{"formula": "Ru-Ni compound Ru5Ni4", "sg": "I4/mmm", "xc": "PBEsol", "calculated band gap [eV]": 0.00}
{"formula": "CdCu2Se3SnTe", "sg": "Cm", "xc": "HSE06", "calculated band gap [eV]": 0.61}
{"formula": "Ir7Al3", "sg": "C2/m", "case": "on the lattice of Pt7Al3", "xc": "LDA", "calculated band gap [eV]": 0.00}
{"formula": "Au-Cu compound AuCu5", "sg": "Pmmn", "case": "uniaxially strained by -1.5% along [001]", "xc": "r2SCAN", "calculated band gap [eV]": 0.00}
{"formula": "Mo3NbSe7Te", "sg": "P3m1", "xc": "LDA+SOC", "calculated band gap [eV]": 0.00}
{"formula": "Hg2CdTe3", "sg": "I4/mmm", "xc": "HSEsol", "calculated band gap [eV]": 0.00}
{"formula": "C2H5Cl", "sg": "P21/c", "xc": "rVV10", "calculated band gap [eV]": 5.35}
{"formula": "ordered Y2Hf0.5Zr1.5O7", "sg": "R-3m", "xc": "PBE0", "calculated band gap [eV]": 5.27}
{"formula": "GeMgN4Sc2", "sg": "I-42m", "xc": "GLLB-SC", "calculated band gap [eV]": 4.93}
{"formula": "stannite-type CdCu2GeTe4", "case": "(001) biaxial strain, ε_∥ = +2.4%, ε_⊥ = 0", "xc": "LDA", "calculated band gap [eV]": 0.00}
{"formula": "K2CdSiTe4", "sg": "Fmm2", "case": "+1.5% biaxial strain in the (010) plane", "xc": "HSE06", "calculated band gap [eV]": 1.41}
{"formula": "barium bismuth tantalum oxide (Ba2BiTaO6)", "sg": "C2/m", "case": "uniaxially strained by -4.5% along [010]", "xc": "PBE0", "calculated band gap [eV]": 3.91, "experimental value": "Ba2BiTaO6 (R-3): band gap = 3.2 eV (film, 40 nm, optical absorption)"}